DFT results

yttrium hexaboride (YB6) (Pm-3m), neutral Y vacancy defect, 28-site supercell, μ_Y at the Y-rich limit; LAK (remark: doubtful: it includes the strain energy of another functional's geometry); formation energy 2.3 eV
TaNb3 (Fm-3m), (110)-oriented surface, 9.4 Å slab; r2SCAN; vacuum work function 4.7 eV
CaMg2Sb2 (P-3m1); PBE; cell parameter a 4.689 Å; lattice parameter c 7.583 Å; calculated density 3.821 g cm⁻³; average distance from each atom to its closest neighbor 2.951 Å; shortest interatomic contact 2.869 Å [observed: a = 4.649, c = 7.561 Å (polycrystal, powder X-ray diffraction), density 3.95 g/cm³ (Al2CaSi2 type, direct density measurement)]
PdPtGe2 (Pmn2_1), (100)-oriented surface, 3.6 Å slab; PBE; DOS within ~0.2 eV of E_F 0.369 states/eV per atom
Ti6GaAl5 (C2/m), (001) surface, 5.9 Å film; PW91; DOS within ~0.2 eV of E_F 1.248 states/eV per atom
Ti2AlC MAX phase, neutral Ti vacancy defect, relative to the pure elements, supercell of 32 atoms; PBEsol; formation energy 5.9 eV
MgZnO2 (Cmmm); r2SCAN; cell volume per atom 12 Å³/atom
In2GaSb3 (Imm2); PET-OMat-S (machine-learned potential); Debye temperature from elastic constants 193.5 K
TaSe2, Y substituting for Ta in a sheet, 25% Y; optB88-vdW (remark: doubtful: the average over energy may be far from the value at the Fermi level itself, and can even change the other way); DOS within ~0.4 eV of E_F 0.447 states/eV per atom
rhombohedral antimony triiodide, atomically thin sheet, 2-layer; LDA; theoretical minimum direct band gap 2.085 eV [observed: bulk SbI3 (R-3): band gap 2.3 eV]
HfSnO4 (Cmmm), In substituting for Hf, under -0.8% of biaxial strain in the (010) plane ({110} on the underlying tetragonal axes), 1 in 4; PBEsol; cell parameter a 6.720 Å; lattice parameter b 6.893 Å; lattice parameter c 3.169 Å; mean dopant–neighbour distance over the 6 closest atoms 2.130 Å; relative change in volume per atom 0.519 %
alpha-quartz germanium dioxide (P3_221); WC (remark: doubtful: it includes the strain energy of another functional's geometry); heat of formation -1.6 eV atom⁻¹ [observed: formation enthalpy -537.6 kJ/mol, or -1.857 eV/atom (hexagonal)]
Cd2SeTe (P3m1); MACE-MPA-0 (machine-learned potential); cell volume per atom 34 Å³/atom
MoRu (P-6m2), (11-20)-oriented surface, 5.5 Å slab; PBEsol; vacuum work function 4.4 eV
SiGe (P1), Al substitutional on Si (site 3 of 4), 1/16 substitution; PBE; energy of substitution 0.6 eV
Ga2Al3AsSb4 (R3m); MACE-MPA-0 (machine-learned potential); lowest zone-centre optic mode frequency (negative when imaginary) 33.63 cm^-1